Sb₂Ga₂PAs₃ [Pmm2]; r2SCAN+SOC; volume 27 Å³/atom
tetragonal BaMoO₄; r²SCAN; volume 17 Å³/atom [experiment: volume 16.67 Å³/atom (298 K, diffraction)]
SnCSi₃ [Cm]; HSE; calculated bandgap 0.0 eV
Al₂InP₃ [P6₃22]; GGA-PBEsol; volume 18 Å³/atom